Simulation summary

At the PET-MAD-S 1.6 (machine-learned potential) level, Pt₇Sn [Fm-3m, no. 225] shows a K_0 of 233 GPa.

According to PET-MAD-S 1.6+D3(BJ) (machine-learned potential), Po₃Se₄S₂ [P1, no. 1] has a G_H of 10.60 GPa, a polycrystalline Young's modulus (Hill) of 27.53 GPa, a highest zone-center phonon frequency of the computed cell of 293.3 cm^-1, a ΔH_mix relative to PoSe₂ (C2/m) and PoS₂ (C2/m) of 9.824 meV/atom and a Poisson's ratio (Voigt–Reuss–Hill average) of 0.299.

According to r2SCAN meta-GGA, MnGa₂In₆ [P-62m, no. 189] has a formation energy from the elements of 0.05 eV/atom.

According to HSE06 hybrid DFT, B₃PAsSb [P3m1, no. 156] (at p = 2 GPa) has a calculated E_g of 1.07 eV.

According to DFT-LDA, BaSbAsO6 [P312] (at 16 GPa) has a lowest zone-center optical phonon frequency (negative if imaginary) of 90.79 cm^-1.

At the r²SCAN+D3(BJ) level, Ca3GeO [Imma] shows an average volume per atom of 20.5 Å³ per atom. In experiments on Ca3GeO (Pm-3m), the volume is 21.14 Å³/atom (diffraction).

According to HSE06 hybrid DFT, W₂RuPt [P4/mmm, no. 123] has a DOS within ~0.2 eV of E_F of 0.350 states/eV per atom and an avg. Fermi velocity v_F of 8.409 10⁵ m/s.

At the r2SCAN meta-GGA level, CsRbNa2Ti2O6 [Amm2] (+3.6% uniaxial strain along [100]) shows a longest Cs bond length in the first coordination shell of 3.746 Å and a mean ε_trans of -0.791 %.

At the PET-MAD-S 1.6 (machine-learned potential) level, Mg₂Au₃Sb [P-3m1, no. 164] shows a formation energy from the elements of -0.35 eV/atom.

According to r²SCAN+SOC, Ta4AuSiC2 [P-6m2] has a DOS within ~0.2 eV of E_F of 0.397 states/eV per atom.

According to r2SCAN meta-GGA, BaTiN₂ [I-42d, no. 122] (at p = 20 GPa) has a calculated E_g^dir of 2.293 eV.

At the r²SCAN+D3(BJ) level, KNa2VO4 [I-42m] (remark: without LO-TO splitting) shows a maximum zone-center phonon frequency (no LO-TO splitting) of 837 cm^-1.